According to r2SCAN, the (100) surface of In3AsS2 (Immm) (7.9 Å film) has an E_surf of 0.40 J m⁻².
At the PET-OMat-S (machine-learned potential) level, ZrTi4Ir (C2/m) shows a GH of 52.88 GPa, an isotropic Young's modulus in the Voigt–Reuss–Hill (VRH) scheme of 138.7 GPa, a ν_VRH of 0.311, a longitudinal sound speed in the polycrystalline material of 5.048 km s⁻¹, a polycrystalline transverse sound velocity of 2.643 km s⁻¹ and a θD^el of 339.9 K.
According to MACE-MPA-0 (machine-learned potential), BaGeOsO₆ (P312) has an elastic constant C44 of 28.28 GPa, a ν_VRH of 0.328, a longitudinal sound speed in the polycrystalline material of 4.621 km s⁻¹, a polycrystalline transverse sound velocity of 2.338 km s⁻¹ and a θD^el of 315.2 K.
According to OFR2, the (0001) surface of Cr₃N₂ (R3̄c) (slab thickness = 9.4 Å) (remark: doubtful: it includes the strain energy of another functional's geometry) has an E_surf of 2.27 J m⁻².
According to r2SCAN, Sb substituting for Be in orthorhombic BeSiN2 (Pna21) (1 in 8) has a total spin magnetic moment of the cell of 1 Bohr magnetons.
According to r2SCAN, Ta-site W (site 1 of 2) in TaIr (Pmma) (1/12 substitution) has an average DOS within approximately ±0.4 eV of the Fermi level of 0.687 states/eV per atom.
According to HSE06, Zr₄PtAg (P4/mmm) has an average DOS within approximately ±0.4 eV of the Fermi level of 0.470 states/eV per atom.
According to TM, the (1 1 0) surface of CaF2-type FeSi₂ (slab thickness = 5.7 Å) has an electron work function of 4.82 eV. Experiment gives FeSi2 (Cmce) a work function of 4.7 eV (film, ultraviolet photoelectron spectroscopy).
According to TASK, the (1 0 1) surface of AcOBr (P4/nmm) (slab thickness = 11.1 Å) (remark: doubtful: the result may have an error that comes from the set-up or the analysis) has a computed band gap Eg of 4.23 eV.
According to B1WC, a neutral O interstitial in Na3Ba3SbBi2 (P31m) (27-atom cell) has a computed largest energy gap near the Fermi level of 1.237 eV and a computed energy separation between the highest filled and lowest empty states of 1.237 eV.
According to LDA, Co₁₁PbSi₄ (Pm3̄m) has a net magnetization of 0.61 Bohr magnetons per atom.
At the PET-OMat-S (machine-learned potential) level, Sc-site Hf in Sc₂NbSi₂ (P4/mbm) (1/12 substitution) shows a substitution energy E_sub of -0.39 eV.
According to BLYP+D3, the (010) surface of Cd3S2Se (Cc) (3.6 Å film) has a computed band gap Eg of 2.09 eV.
According to PBEsol, BaSrTiSnO₆ (F4̄3m) has a θD^el of 566.8 K.
At the PET-OMat-S (machine-learned potential) level, Nb₄GaSb₂ (I4/mcm) shows a V/N of 19.8 Å^3/atom.
At the r2SCAN level, ordered Cd₂Sn₀.₅Ge₀.₅O₄ (F4̄3m) shows a unit-cell parameter a of 9.042 Å.
According to HSE06, K₂CdSnS₄ (C2) has an electron effective mass m* of 0.35 m₀.
At the PBEsol level, CsAgS3 (C2/c) shows a bulk elastic modulus of 17 GPa.
At the optB88-vdW level, Nb₃Co (Pm3̄n) shows an average DOS within approximately ±0.4 eV of the Fermi level of 1.086 states/eV per atom.
According to SCAN+rVV10, Mg substituting for Tl in TlSnBr3 (R3c) (1 in 6) has a total spin magnetic moment of the cell of 1 Bohr magnetons and a largest single-site spin moment (m_max) of 0.108 Bohr magnetons.
According to LDA, InAl₄N₂P₃ (R3m) (remark: doubtful: it includes the strain energy of another functional's geometry) has an enthalpy of formation of -0.59 eV per atom.
At the PBEsol level, the (1 1 0) surface of MgHf₃Pt₂ (Pmc2₁) (slab thickness = 7.8 Å) shows an average DOS within approximately ±0.2 eV of the Fermi level of 0.888 states/eV per atom.
At the r2SCAN+D4 level, the (112̄0) surface of Ag₃Cu (P6̄m2) (slab thickness = 4.2 Å) shows an E_surf of 1.33 J m⁻².
At the HSE06 level, Hf₄NiGe (I422) shows an average DOS within approximately ±0.4 eV of the Fermi level of 0.770 states/eV per atom.
According to AM05, KRuO₃ (R3̄m) has an average DOS within approximately ±0.2 eV of the Fermi level of 0.492 states/eV per atom.
At the rVV10 level, Pt-site Ta (site 1 of 2) in VPt₃S₈ (P3̄m1) (1/9 substitution) shows an average DOS within approximately ±0.4 eV of the Fermi level of 0.465 states/eV per atom, a spin polarisation of the electronic states near the Fermi level of 45.28 %, a total spin magnetic moment of the cell of 3.768 Bohr magnetons and a largest single-site spin moment (m_max) of 1.229 Bohr magnetons.
At the GFN1-xTB (tight binding) level, TiPt4Se10 (P-3m1) shows an average DOS within approximately ±0.4 eV of the Fermi level of 0.631 states/eV per atom.
At the r2SCAN level, the (112̄0) surface of SrIrCuZn (R3m) (slab thickness = 10.7 Å) shows an average nearest-neighbor distance ⟨dNN⟩ of 2.582 Å, a z_max − z_min of the slab's atomic positions of 8.819 Å and a minimum nearest-neighbour distance of 2.448 Å.
At the HSE06+D3(BJ) level, a neutral Sn self-interstitial in Sn₃Pt₂S₁₀ (P3̄m1) (45-atom supercell) (remark: doubtful) shows a total spin magnetic moment of the cell of 0.500 Bohr magnetons and a largest single-site spin moment (m_max) of 0.045 Bohr magnetons.
According to HSE06, the (0 1 0) surface of SrLaAgSTe₂ (Cmcm) (slab thickness = 21.6 Å) has an electron affinity χ of 2.44 eV.
According to r2SCAN, Ti₄MoIr₃ (I4/mmm) has an average DOS within approximately ±0.2 eV of the Fermi level of 0.508 states/eV per atom.
At the PBEsol level, Sn-site Pb (site 4 of 4) in Ag₉Cu₃Sn₄ (Pm) (1/8 substitution) (remark: doubtful) shows an average DOS within approximately ±0.4 eV of the Fermi level of 0.288 states/eV per atom.